Simulation summary

| Compound | Space group | System | Functional | Remark | Result | experiment |
|---|---|---|---|---|---|---|
| Cd1 Ga1 Ge1 In1 N4 | I-4 | -2% uniaxial strain along [100] | DFT-HSE06 | - | c-axis length 9.086 Å; ρ 6.753 g/cm³; average nearest-neighbor distance ⟨dNN⟩ 1.956 Å; shortest N–neighbor distance in the first coordination shell 1.860 Å; longest N bond length in the first coordination shell 2.244 Å; mean transverse strain ε_trans 0.792 % | - |
| Al4 Bi1 Ga1 P4 | R3m | - | DFT-PBEsol | - | E_f -0.33 eV atom⁻¹ | - |
| Ge2 Lu1 Mn2 | I4/mmm | - | PET-OMat-S (machine-learned potential) | - | cell volume per atom 16.3 A^3/atom | - |
| Rh1 Ru1 | Pmma | - | PET-OMat-S (machine-learned potential) | - | cell volume per atom 13.9 A^3/atom | - |
| Be2Sn2P3Bi | C2 | - | DFT-HSE06 | - | calculated band gap Eg 0.70 eV | - |
| Cd1 Cr1 Pt2 | P4/mmm | -1.2% uniaxial strain along [110] | MACE-MPA-0 (machine-learned potential) | - | energy relative to the unstrained structure 0.830 meV per atom; tension-positive uniaxial stress -1.377 GPa | - |
| Ba1 Cd1 Se4 Ti1 | P2_1/m | on the lattice of BaSrTiSe4 | DFT-HSE06 | doubtful: a control may not isolate what it is meant to, or may not be quite as described | calculated min. direct gap 2.226 eV | - |
| Al3 Cu12 Ti1 | Fmm2 | +0.5% uniaxial strain along [100] | DFT-r2SCAN | - | longest Cu bond length in the first coordination shell 2.655 Å; mean transverse strain ε_trans -0.118 % | - |
| Gd3Ga5O12 | Ia-3d | - | DFT-PBEsol | - | cell volume per atom 11.8 A^3/atom | volume = 11.87 Å³/atom (diffraction) |
| cubic perovskite TlNiF3 | - | - | DFT-PBEsol | - | cell volume per atom 13.3 A^3/atom | - |
| Ni1 Si1 Zr1 | P-62m | - | PET-OMat-S (machine-learned potential) | - | frequency of the lowest Γ-point optical mode (negative values denote imaginary frequencies) 117.2 1/cm | - |
| chalcopyrite copper gallium sulfide | I-42d | - | DFT-HSE06 | - | unit cell dimension a 5.360 Å; c-axis length 10.52 Å; ρ 4.338 g/cm³; average nearest-neighbor distance ⟨dNN⟩ 2.298 Å; shortest S–neighbor distance in the first coordination shell 2.290 Å; longest S bond length in the first coordination shell 2.324 Å | a = 5.347, c = 10.474 Å (chalcopyrite, 298 K), density = 4.29 g/cm³ (chalcopyrite) |